Calculated properties

Ni3Sn4 in R-3m
functional: optB86b-vdW
remark: doubtful: it includes the strain energy of another functional's geometry
E_form: -0.25 eV atom⁻¹
observed: Ni3Sn4 (C2/m): formation enthalpy = -168 kJ/mol

As3 Sb1 Se8 in Cm
functional: r²SCAN+D3(BJ)
E_form: -0.11 eV atom⁻¹